wurtz-stannite AgCd2GaSe4 | HSE06 with spin-orbit coupling | HSE06+SOC band gap: 1.53 eV | HSE06 valence-band split-off gap Δso: 0.337 eV | HSE06 spin splitting at the valence band maximum: 0.000 meV | Rashba parameter at the valence band maximum (HSE06): 0.16 eV Å | fraction of the valence-band-edge spin texture along a single axis (HSE06): 98 % | overall uniaxial spin fraction at the valence band maximum in HSE06: 97 %; vs lab value: band gap 1.7 eV (293 K, optical absorption edge)
CCaI3NS [#31] | HSE06 with spin-orbit coupling | HSE06+SOC band gap: 1.64 eV | HSE06 spin splitting at the valence band maximum: 0.000 meV | Rashba parameter at the valence band maximum (HSE06): 0.03 eV Å | HSE06 spin splitting at the conduction band minimum: 2 meV | ΔE_valley (VBM, HSE06): 0.000 meV | Eg^dir − Eg (HSE06+SOC): 0.06 eV
O5Po2Rb2 [#32] | HSE06 with spin-orbit coupling | HSE06+SOC band gap: 1.97 eV | HSE06 spin splitting at the valence band maximum: 384 meV | Rashba parameter at the valence band maximum (HSE06): 2.18 eV Å | fraction of the valence-band-edge spin texture along a single axis (HSE06): 66 % | overall uniaxial spin fraction at the valence band maximum in HSE06: 66 % | HSE06 spin splitting at the conduction band minimum: 284 meV
Sr3Pb5TeBr14 [Imm2] | HSE06 with spin-orbit coupling | HSE06+SOC band gap: 1.92 eV | HSE06 spin splitting at the valence band maximum: 238 meV | Rashba parameter at the valence band maximum (HSE06): 1.40 eV Å | fraction of the valence-band-edge spin texture along a single axis (HSE06): 100 % | overall uniaxial spin fraction at the valence band maximum in HSE06: 100 % | HSE06 spin splitting at the conduction band minimum: 41 meV
AgGa2SbTe2 [Cmc21] | HSE06 with spin-orbit coupling | HSE06+SOC band gap: 0.60 eV | HSE06 spin splitting at the valence band maximum: 0.000 meV | Rashba parameter at the valence band maximum (HSE06): 0.20 eV Å | fraction of the valence-band-edge spin texture along a single axis (HSE06): 92 % | overall uniaxial spin fraction at the valence band maximum in HSE06: 88 % | HSE06 spin splitting at the conduction band minimum: 0.000 meV
Tl4SnTe2Se [I4cm] | HSE06 with spin-orbit coupling | HSE06+SOC band gap: 0.32 eV | HSE06 spin splitting at the valence band maximum: 1 meV | Rashba parameter at the valence band maximum (HSE06): 0.14 eV Å | fraction of the valence-band-edge spin texture along a single axis (HSE06): 50 % | overall uniaxial spin fraction at the valence band maximum in HSE06: 50 % | HSE06 spin splitting at the conduction band minimum: 0.000 meV